Benchmark for C14H14CoN2O8 (P-1)

Volume
- calculated, r²SCAN+rVV10: 8.72 Å³/atom
- experiment: 9.29 Å³/atom (293 K, diffraction)